When Co3Li4MgO8 in #166 is calculated with r²SCAN+U, the net magnetic moment is 0.00 μB per atom.
We ran DFT (PBE) on B4Ir3OsY2 in #5 and found that its formation energy is -0.69 eV per atom.
We ran GW (G0W0 from r²SCAN) on Ba2Na2OTe2 in #139 (start: r²SCAN) and found that its calculated band gap is 3.16 eV.
When CrO6Y3 in #148 is calculated with r²SCAN+U (remark: the magnetic order is undecided), the largest atomic moment is 2.52 μB, the magnetisation is 0.26 T and the lead of parallel spins over the best other order is 0.0 meV per magnetic atom.
When Ba4Mn2Fe2O9 in C2 is calculated with DFT (r2SCAN), the net magnetic moment is 0.00 μB per atom.
We ran HSEsol on sodium arsenide in #194 and found that its volume is 24.4 Å³ per atom. When it is measured, the volume is 25.17 Å³/atom (diffraction).
When thallous hydroxide in #166 is calculated with hybrid DFT (HSE06), the calculated band gap is 0.66 eV.
When CrF6Rb2 in #139 is calculated with DFT (PBE), the density is 3.35 g/cm³ and the cohesive energy is 4.15 eV/atom.
We ran r²SCAN+U on CoF6MnPd in #149 and found that its density is 4.85 g/cm³ and its energy above competing phases is 32 meV/atom.
We ran r²SCAN+U on FeVSb2O8 in Pmm2 and found that its calculated least direct gap is 0.68 eV.
We ran DFT (r2SCAN) on thallium gallium telluride in #140 and found that its shear modulus is 14 GPa and its Young's modulus is 36 GPa.
When iron palladium in #65 is calculated with DFT (r2SCAN), the largest atomic moment is 3.57 μB, the magnetisation is 1.46 T, the size of the spin polarisation at Fermi level is 66 % and the lead of parallel spins over the best other order is 28 meV per magnetic atom. When FePd (CuAu type, P4/mmm) is measured, the ordered moment is 2.9 μB (for Fe, ordered state). When FePd (L1_0, P4/mmm) is measured, the saturation magnetisation is 1.382 T (298 K).
When KLaMnO6W in #11 is calculated with r²SCAN+rVV10, the calculated band gap is 1.48 eV.
We ran DFT (r2SCAN) on HMnRh2 in #62 and found that its net magnetic moment is 0.00 μB per atom.
When Ga2Se2SnTe in #156 is calculated with r²SCAN+rVV10, the formation energy is -0.46 eV per atom.
When CrMoO4 in #113 is calculated with DFT (r2SCAN), the formation energy is -2.23 eV per atom.
We ran r²SCAN+U on Cr3Mg4O13 in #215 and found that its volume is 26.9 Å³ per atom.
When Bi3Al2Te3Br9 in Cm (orbitals: Al Bi Br Te) is calculated with r²SCAN+D4, the share of Br p at the top of a free layer's filled states is 100 %, the share of Te s at the top of a free layer's filled states is 0.0 %, the share of Te p at the top of a free layer's filled states is 0.0 %, the share of Al s at the bottom of a free layer's empty states is 0.0 %, the share of Al p at the bottom of a free layer's empty states is 0.0 % and the share of Bi s at the bottom of a free layer's empty states is 1 %.
When F6NiPdRb2 in #123 is calculated with r²SCAN linear response, Monte Carlo, the Néel temperature by linear response is 507 K.
When CePt2Si in Cmcm is calculated with r²SCAN, under hydrostatic pressure, the bulk modulus under hydrostatic pressure is 126 GPa.
We ran DFT (r2SCAN) on KNiO4Sb in #8 and found that its net magnetic moment is 0.00 μB per atom.
We ran r²SCAN+rVV10 on alpha-PbO in P4/nmm and found that its density is 9.34 g/cm³ and its cohesive energy is 4.25 eV/atom. Experimentally, PbO (P4/nmm) has a density of 9.36 g/cm³ (red, 298 K) and a cohesive energy of 3.4214 eV per atom (red, 0 K).
When Fe24K12O41 in #10 is calculated with r²SCAN+U, the density is 4.22 g/cm³ and the energy above competing phases is 44 meV/atom.
When ZnAl2O4 spinel in Fd-3m is calculated with hybrid DFT (HSE06), the net magnetic moment is 0.00 μB per atom.